Calculated properties

We ran r2SCAN+D3(BJ) on Sn2TiSe4Te2 (C2/m) (at 4.5 GPa) and found that its cell volume per atom is 24.2 Å³/atom.
We ran OFR2 on rhodium germanide (Rh2Ge) (P-62m) and found that its cell volume per atom is 14.2 Å³/atom. Experimentally, Rh2Ge (Pnma) has a volume of 13.73 Å³/atom (diffraction).
We ran optB88-vdW on ordered Cd0.5Mg0.5S (Pmn21) and found that its cell volume per atom is 24.2 Å³/atom.
When CaSrMgMoO6 (F-43m) is calculated with GGA-PBEsol (remark: without LO-TO splitting), the highest-frequency Γ mode without LO–TO splitting is 854 cm-1.
We ran SOGGA on In2Ga3P4Sb (R3m) and found that its cell volume per atom is 23.6 Å³/atom.
We ran r²SCAN on TiSi3C4 (P3m1) and found that its electron band mass is 0.91 m_e.
When ordered Sn0.25Ge0.125Si0.625 (P-42m) is calculated with r²SCAN, the ΔH_f is 0.12 eV per atom.
When iron aluminum vanadium silicide (Fe6Al3VSi2) (Cmmm) is calculated with SCAN+rVV10, the theoretical E_gap is 0.00 eV.